BaSrZr2O6 in Imm2, (010)-plane biaxial strain: -2%
functional: HSE06@PBE
theoretical smallest direct gap: 5.611 eV

Cd3S2Se in C2/m
functional: r²SCAN
theoretical smallest direct gap: 0.588 eV

Ta2O5 in Cmmm, +2.4% biaxial strain in the (010) plane
functional: PBEsol
theoretical smallest direct gap: 2.404 eV
observed: unstrained Ta2O5 (Amm2): band gap = 4.0 eV (powder, diffuse reflectance)

In2GaAlO6 in P-6m2, (0001)-plane biaxial strain: -2.25%
functional: HSE06@PBE
theoretical smallest direct gap: 4.021 eV

Zn3InAlO6 in R3m
functional: PBEsol
theoretical smallest direct gap: 0.291 eV

HfTiS4 in I-4m2, +1.5% biaxial strain in the (100) plane, other dimensions held
functional: HSEsol
theoretical smallest direct gap: 1.008 eV

YScBN3 in P3m1
functional: HSE06
theoretical smallest direct gap: 2.348 eV

cubic GaP
functional: HSE06@PBE
theoretical smallest direct gap: 3.007 eV
observed: smallest direct gap = 2.78 eV (zincblende, 300 K, at zone centre)

Sn3GeSi2N8 in Pm
functional: PBEsol+D3
theoretical smallest direct gap: 1.050 eV

RbBiO2 in R-3m
functional: PBE
theoretical smallest direct gap: 1.659 eV

TiSnO4 in Cmmm
functional: HSE06
theoretical smallest direct gap: 3.327 eV

InAlPSb in Pmm2, ε_[001] = -3%, uniaxial
functional: LDA
theoretical smallest direct gap: 0.443 eV

GaAlO3 in R3m, +1.6% biaxial (11-20) strain at constant perpendicular cell length
functional: PBE
theoretical smallest direct gap: 2.544 eV
observed: GaAlO3 (alloy, R-3c): band gap = 6.45 eV (film, XPS energy-loss onset)

In6P3As2Sb in P-4m2
functional: HSE06+D3(BJ)
theoretical smallest direct gap: 0.671 eV

zinc-blende BP in F-43m, -1% uniaxial strain along [110]
functional: HSE06@PBE
theoretical smallest direct gap: 4.135 eV
observed: BP (F-43m): smallest direct gap = 4.25 eV (film, photo- and electroreflectance)

GaSc4N5 in I4/m
functional: PBEsol
theoretical smallest direct gap: 1.307 eV

SnSiO4 in Cmmm, ε_[001] = -0.5%, uniaxial
functional: HSE06@PBE
theoretical smallest direct gap: 3.688 eV

cubic Rb2SiF6
functional: PBE
theoretical smallest direct gap: 6.952 eV

CuAu-ordered Ga2AsP in P-4m2
functional: LDA
theoretical smallest direct gap: 1.113 eV
observed: GaP0.5As0.5 (alloy, F-43m): smallest direct gap = 2.04 eV (polycrystal, 1e+17 carriers per cm³, 300 K, electroreflectance)

sinoite (Si2N2O), -3% biaxial (010) strain at constant perpendicular cell length
functional: PBEsol
theoretical smallest direct gap: 5.538 eV

Al3InN4 in P-43m, under 4.5 GPa pressure
functional: GW (G0W0 from PBE)
theoretical smallest direct gap: 3.878 eV

Al3PAsSb in P3m1
functional: GW (G0W0 from PBE)
theoretical smallest direct gap: 1.151 eV

CaZrO3 in P3m1, (0001)-plane biaxial strain: +1%
functional: GLLB-SC
theoretical smallest direct gap: 6.582 eV

hexagonal Li3Sb in P63/mmc
functional: HSE06@PBE
theoretical smallest direct gap: 2.531 eV
observed: Li3Sb (Fm-3m): smallest direct gap = 3.1 eV (film, optical)